{"compound": "Ge₄S₅Te₃", "space_group": "No. 6", "method": "PBE+D3(BJ)", "ρ [g/cc]": 5.131, "avg. NN distance rNN [Å]": 2.500, "a-axis length [Å]": 6.758, "b [Å]": 3.426, "c-axis lattice parameter [Å]": 11.77, "β (conventional cell) [degrees]": 98.22}
{"compound": "C₂GeSi₃", "space_group": "No. 156", "method": "r²SCAN", "formation enthalpy [eV per atom]": 0.08}
{"compound": "calcium tin oxide CaSnO₂", "system": "free-standing 2D crystal", "method": "PW91", "calculated band gap Eg [eV]": 1.88}
{"compound": "WAl3", "space_group": "I4/mmm", "method": "PBE", "density of states within about 0.2 eV of the Fermi energy [states/eV per atom]": 0.659, "average band velocity magnitude at EF [10⁵ m/s]": 3.954}
{"compound": "Ge₃Ni₄Si", "space_group": "No. 6", "method": "LAK", "remark": "doubtful: it includes the strain energy of another functional's geometry", "formation enthalpy [eV per atom]": -0.15}
{"compound": "cadmium hafnium tin oxide Cd₂HfSnO₆", "space_group": "No. 12", "method": "LDA", "remark": "without LO-TO splitting", "highest Γ-point phonon frequency [cm^-1]": 764}
{"compound": "merenskyite (palladium ditelluride)", "system": "P = 8 GPa", "experimental value": "PdTe2 (P-3m1) at ambient pressure: volume = 23.90 Å³/atom (113 K, diffraction)", "method": "PBEsol", "mean atomic volume [Å^3/atom]": 22.3}
{"compound": "ClCu₄I₃", "space_group": "No. 8", "system": "P = 1 GPa", "method": "PBEsol", "a-axis length [Å]": 15.05, "b [Å]": 4.084, "c-axis lattice parameter [Å]": 6.988, "ρ [g/cc]": 5.835, "avg. NN distance rNN [Å]": 2.428, "min. Cl–1NN distance [Å]": 2.311}
{"compound": "yttrium monoaluminate", "space_group": "No. 148", "system": "(0001) biaxial strain, ε = +0.5%", "method": "PET-OMAD-S (machine-learned potential)", "strain energy Es [meV per atom]": 0.744, "half-trace of the in-plane stress tensor (compression negative) [GPa]": 2.087}
{"compound": "lithium copper lead nitride LiCuPbN₂", "space_group": "No. 115", "system": "P = 8 GPa", "method": "LAK", "remark": "doubtful", "density of states within about 0.2 eV of the Fermi energy [states/eV per atom]": 0.085}
{"compound": "BiCrO3", "space_group": "R32", "system": "-2% uniaxial strain along [0001]", "method": "PET-OMat-S (machine-learned potential)", "remark": "without LO-TO splitting", "highest Γ-point phonon frequency [cm^-1]": 590}
{"compound": "Ge₂Ir₃SiTi₃", "space_group": "No. 143", "system": "same cell size and shape as Ti₃Co₃Ge₂Si", "method": "r²SCAN", "density of states within about 0.2 eV of the Fermi energy [states/eV per atom]": 0.513}
{"compound": "orthorhombic nickel monogermanide", "system": "strained +1.5% in shear between [100] and [010]", "method": "PBE", "density of states within about 0.2 eV of the Fermi energy [states/eV per atom]": 0.326, "strain energy Es [meV per atom]": 1.003, "shear stress [GPa]": 1.560}
{"compound": "diamond cubic elemental silicon", "space_group": "No. 227", "experimental value": "band gap = 1.12 eV (adamantine, 300 K)", "method": "B3PW91", "calculated band gap Eg [eV]": 1.72}
{"compound": "cubic BaZrO3", "space_group": "Pm-3m", "system": "+2.4% uniaxial strain along [111], other dimensions held", "method": "revPBE", "remark": "doubtful", "harmonic average of the effective mass of holes over crystal directions [m0]": 1.317}
{"compound": "lithium vanadium fluoride LiVF₅", "space_group": "No. 15", "system": "FM state", "method": "PBEsol", "remark": "doubtful", "mean atomic volume [Å^3/atom]": 12.6}
{"compound": "Sn3C", "space_group": "Pmn21", "method": "PBE", "remark": "doubtful: it includes the strain energy of another functional's geometry", "formation enthalpy [eV per atom]": 0.60}
{"compound": "H₄KN₂Na", "space_group": "No. 6", "system": "P = 3 GPa", "method": "r²SCAN", "a-axis length [Å]": 4.182, "b [Å]": 3.453, "c-axis lattice parameter [Å]": 5.715, "ρ [g/cc]": 1.897, "avg. NN distance rNN [Å]": 1.400, "min. N–1NN distance [Å]": 1.022}
{"compound": "indium gallium antimonide InGa₃Sb₄", "space_group": "No. 160", "system": "P = 2 GPa", "method": "PET-OMat-S (machine-learned potential)", "remark": "without LO-TO splitting", "highest Γ-point phonon frequency [cm^-1]": 218}
{"compound": "sodium ruthenium iridium oxide Na₄RuIrO₆", "space_group": "No. 5", "method": "r2SCAN+rVV10", "magnetic moment per atom [μB/atom]": 0.25}
{"compound": "Co₂Ge₃Ni₂Si", "space_group": "No. 6", "system": "(001) biaxial strain, ε = +0.8%", "method": "PBEsol", "first-shell Co bond distance (max.) [Å]": 2.826, "strain along the (001) plane normal [%]": -0.822}
{"compound": "zirconium vanadium nitride ZrVN₂", "space_group": "No. 123", "method": "PBE", "magnetic moment per atom [μB/atom]": 0.28}
{"compound": "K-Fe-Hg compound KFe₂Hg₉", "space_group": "No. 191", "method": "MACE-MPA-0 (machine-learned potential)", "B0 [GPa]": 27}
{"compound": "CdSe₂Sn₂Te", "space_group": "No. 5", "system": "C2 chemical order, 50% hetero-pairs", "method": "PET-OMat-S (machine-learned potential)", "mean atomic volume [Å^3/atom]": 28.4}